Simulation summary

When Heusler TiCo2Sn (space group Fm-3m, no. 225) ((110)-plane biaxial strain: +3%, cell clamped out of plane) is calculated with DFT (PBEsol), the mean distance to the nearest neighbour is 2.622 Å, the shortest distance from Ti to its first shell of neighbours is 2.617 Å and the longest distance from Ti to its first shell of neighbours is 2.686 Å.
We ran WC on hexagonal Co3 Ta1 (space group P63/mmc, no. 194) and found that its density of states within about 0.2 eV of the Fermi level is 0.931 states/eV per atom.
When LaPtGe (space group P63/mmc) (on the lattice of LaCuGe) is calculated with DFT (PBEsol), the density of states within about 0.2 eV of the Fermi level is 0.947 states/eV per atom.
We ran DFT (PBEsol) on tetragonal C1 In1 Sc2 Y1 (space group P4/mmm, no. 123) and found that its lowest optical phonon at the zone centre (negative if imaginary) is 105.0 cm⁻¹.
We ran HSE06 hybrid DFT on cubic Ge1 O1 Ti3 (space group Pm-3m, no. 221) (remark: doubtful) and found that its volume is 13.8 Å³/atom.
We ran r2SCAN+D3(BJ) on monoclinic C4 O2 Se4 (space group P21/c, no. 14) (biaxial ε_∥ = +0.75%, (010) plane) and found that its calculated smallest direct gap is 2.747 eV.
When WTiSi2C4 (space group P3m1) (P3m1 order with 10% unlike pairs) is calculated with DFT-LDA, the density of states within about 0.4 eV of the Fermi level is 0.308 states/eV per atom.
We ran DFT (PBEsol) on Fe5B2Si (space group I4/mcm) (+2.4% uniaxial strain along [100]) and found that its density of states within about 0.4 eV of the Fermi level is 0.938 states/eV per atom, its spin polarisation near the Fermi level is -41.14 %, its largest spin moment on one atom is 1.865 μB, its energy relative to the unstrained cell is 4.007 meV/atom and its uniaxial stress, positive in tension is 5.431 GPa.
We ran HSE06 hybrid DFT on trigonal Hf1 Mg1 N2 (space group P3m1, no. 156) ((11-20)-plane biaxial strain: -1.5%, cell clamped out of plane) (remark: doubtful) and found that its energy relative to the unstrained cell is 8.106 meV/atom.
When beta1-potassium hexafluorouranate(IV) is calculated with SevenNet-0 (machine-learned potential), the volume is 16.1 Å³/atom. In the lab, K2UF6 (P-62m) shows a volume of 15.49 Å³/atom (diffraction).
When cubic manganese ditelluride (MnTe2) (space group Fd-3m, no. 227) is calculated with rev-vdW-DF2, the volume is 25.6 Å³/atom. When MnTe2 (Pa-3) is measured, the volume is 27.89 Å³/atom (diffraction).
We ran DFT (PBEsol) on tetragonal Cr1 Cu1 Rb1 Te2 (space group I-4m2, no. 119) and found that its formation energy is -0.31 eV/atom.
We ran r2SCAN meta-GGA on orthorhombic Cu1 In1 Pb1 S3 (space group Cmcm, no. 63) and found that its formation energy is -0.56 eV/atom.
When monoclinic Hg6 Pb1 Se8 Zn1 (space group Pm, no. 6) is calculated with HSE06 hybrid DFT, the calculated band gap is 0.48 eV.
We ran vdW-DF-cx on monoclinic B1 Pd1 Pt1 (space group Cm, no. 8) and found that its calculated band gap is 0.00 eV.
We ran EAM (force field) on monoclinic Ag1 Au1 Cu8 (space group P2/m, no. 10) and found that its lowest optical phonon at the zone centre (negative if imaginary) is 32.06 cm⁻¹.
When rhombohedral Ca1 La1 Ni8 Sr2 (space group R3m, no. 160) (P = 8 GPa) is calculated with MACE-MPA-0 (machine-learned potential), the volume is 15.4 Å³/atom.
We ran HSE06 hybrid DFT on Pb3MoO6 (space group C2/m) (-1% biaxial strain in the (001) plane) and found that its volume is 15.4 Å³/atom.
When tetragonal Ca1 Cd3 O6 Sn2 (space group P4mm, no. 99) is calculated with r2SCAN+D3(BJ), the volume is 18.3 Å³/atom.
When Au8Zn2In (space group C2/m) is calculated with DFT (PBEsol), the volume is 16.8 Å³/atom.
When tetragonal Bi2 O1 Se2 (space group P4/nmm, no. 129) (P = 2 GPa) is calculated with rev-vdW-DF2, the calculated smallest direct gap is 0.751 eV.
When monoclinic C4HN5 (space group P21/c, no. 14) is calculated with r2SCAN+D3(BJ), the mean electron effective mass is 2.49 m_e.
When orthorhombic Co1 Hf1 Mn1 Pt1 (space group Pmmm, no. 47) is calculated with DFT (PBEsol), the density of states within about 0.2 eV of the Fermi level is 0.619 states/eV per atom, the mean Fermi velocity is 3.649 10⁵ m/s, the spin polarisation near the Fermi level is -64.98 % and the largest spin moment on one atom is 3.136 μB.
When orthorhombic C2H3P5O2 (space group P212121, no. 19) is calculated with rVV10, the volume is 15.6 Å³/atom.